Computed values

SnO, atomically thin sheet, uniaxial ε = -1.5% along the shortest lattice translation
functional: LDA (VWN)
mean electron mass: 0.92 m_e

ScBa2Cu3O7 in Pmmm
functional: MACE-MPA-0 (machine-learned potential)
volume: 13 Å³/atom

BiPO4 in I41/amd, tetragonal
functional: DFT (r2SCAN)
theoretical smallest direct gap: 5.224 eV

Ge2InSbTe5 in P3m1, trigonal, +0.8% strain applied along the [1-100] axis
functional: DFT (r2SCAN)
density of states within about 0.2 eV of the Fermi level: 0.270 states/eV per atom

Hf2W5N7 in C2/m
functional: DFT (PBE)
mean distance from the W site to its 6 nearest neighbours: 2.224 Å

Al3B5C in Amm2, orthorhombic, under biaxial strain of -3% in the (001) plane
functional: DFT (PBE)
longest distance from Al to its first shell of neighbours: 2.464 Å
strain normal to the (001) plane: 0.761 %

Mg2SnSiN4 in I-4, -0.8% uniaxial strain along [001]
functional: DFT (PBE)
static permittivity: 10

LiSbSe2 in R-3m, rhombohedral
functional: DFT (PBEsol)
lowest optical phonon at the zone centre (negative if imaginary): 60.32 cm⁻¹

Al2NCl, sheet
functional: HSE06@PBE
electron affinity: 2.5 eV

MgLi6Zn in P4/mmm, tetragonal
functional: DFT (r2SCAN)
volume: 18 Å³/atom

BiSbSe2I2 in P21/m, monoclinic
functional: PBE+D3(BJ)
lattice constant a: 8.625 Å
lattice constant b: 4.159 Å
lattice constant c: 10.50 Å
density: 6.545 g/cm³
mean distance to the nearest neighbour: 2.868 Å
β of the conventional cell: 90.13 °

Sc2SeTe2, atomically thin sheet, uniaxially strained in-plane by +1.2%, normal to a shortest lattice vector
functional: GLLB-SC
hole mass (harmonic mean over directions): 0.233 m_e

Sr3AlAs3 in Cmce, -4.5% uniaxial strain along [100]
functional: PBE+D3(BJ)
theoretical smallest direct gap: 0.947 eV

SI2 in P42/mnm, tetragonal
functional: DFT (LDA)
hole mass (harmonic mean over directions): 0.543 m_e
elastic constant C11: 19.37 GPa
elastic constant C12: 16.70 GPa
elastic constant C13: 5.76 GPa
elastic constant C33: 66.03 GPa

t-ZrO2, uniaxial strain ∥ [110]: -2.25%, transverse dimensions constant
functional: DFT (PBE)
theoretical smallest direct gap: 4.151 eV
lab value: ZrO2 (tetragonal, P42/nmc): smallest direct gap 5.87 eV (film, nanostructure, 5 nm layers in Al2O3 nanolaminate, Al2O3 absorption subtracted, optical transmission and reflection)

BaHgF4 in R-3m, on the lattice of BaCdF4
functional: DFT (PBEsol)
mean distance to the nearest neighbour: 2.417 Å
mean distance from the Hg site to its 8 nearest neighbours: 2.438 Å

Na6S5O in P31m, +3.6% biaxial strain in the (0001) plane
functional: DFT (PBEsol)
lattice constant a: 7.698 Å
lattice constant c: 5.231 Å
density: 1.944 g/cm³
mean distance to the nearest neighbour: 2.286 Å
shortest distance from Na to its first shell of neighbours: 2.285 Å
longest distance from Na to its first shell of neighbours: 3.549 Å

C in Fd-3m, cubic, under biaxial strain of +3% in the (001) plane
functional: DFT (PBEsol)
density: 3.377 g/cm³
mean distance to the nearest neighbour: 1.566 Å
shortest distance from C to its first shell of neighbours: 1.566 Å
longest distance from C to its first shell of neighbours: 1.566 Å
strain normal to the (001) plane: -0.765 %
lab value: unstrained C (cubic, Fd-3m): density 3.51 g/cm³

SnO2 in Pbca, orthorhombic
functional: DFT (PBE)
volume: 13 Å³/atom
lab value: SnO2 (P42/mnm): volume 11.92 Å³/atom (diffraction)

BiMn2SbO6 in R3, rhombohedral
functional: RPBE
net moment: 0.8 μB/atom

SnZrSe4 in I-4, +3% biaxial strain in the (001) plane, other dimensions held
functional: DFT (LDA)
theoretical band gap: 0.8 eV

Zn5Se2Te3 in I-4m2, tetragonal
functional: DFT (PBE)
elastic Debye temperature: 234.0 K

Hg5ZnS5Se in P2, monoclinic
functional: PET-OMAD-S (machine-learned potential)
remark: without LO-TO splitting
top optical phonon: 284 cm-1

GaN, atomically thin sheet
functional: DFT (r2SCAN)
hole mass (harmonic mean over directions): 1.199 m_e

WMoSe4, sheet
functional: MACE-MPA-0 (machine-learned potential)
lowest optical phonon at the zone centre (negative if imaginary): 103.7 cm⁻¹

MgZnO2 in R-3m, -1.2% uniaxial strain along [0001]
functional: PBE0@PBE
theoretical smallest direct gap: 5.279 eV
lab value: MgZnO2 (alloy, P63mc): band gap 4.5 eV (film)

TlBiS2 in R-3m, rhombohedral
functional: DFT (r2SCAN)
volume: 27 Å³/atom
lab value: volume 26.59 Å³/atom (295 K, diffraction)

MnFePtNi in Pmmm, orthorhombic, (001) in-plane biaxial strain of -2.4%, no out-of-plane cell relaxation
functional: DFT (PBEsol)
remark: doubtful
energy relative to the unstrained cell: 20.82 meV/atom

MgCdF4 in Cmmm
functional: HSE06@PBE
theoretical smallest direct gap: 6.521 eV

FePtNi6 in P4/mmm, tetragonal, +1% strain applied along the [100] axis
functional: EAM (force field)
energy relative to the unstrained cell: 0.396 meV/atom
uniaxial stress, positive in tension: 1.157 GPa

W5Co in Cmmm, orthorhombic, at 5 GPa
functional: DFT (PBEsol)
density of states within about 0.2 eV of the Fermi level: 0.908 states/eV per atom
spin polarisation near the Fermi level: -18.70 %
largest spin moment on one atom: 1.184 μB

n = 3 Ruddlesden–Popper Sr4Ti3O10, +0.8% strain applied along the [100] axis
functional: DFT (PBEsol)
theoretical smallest direct gap: 2.130 eV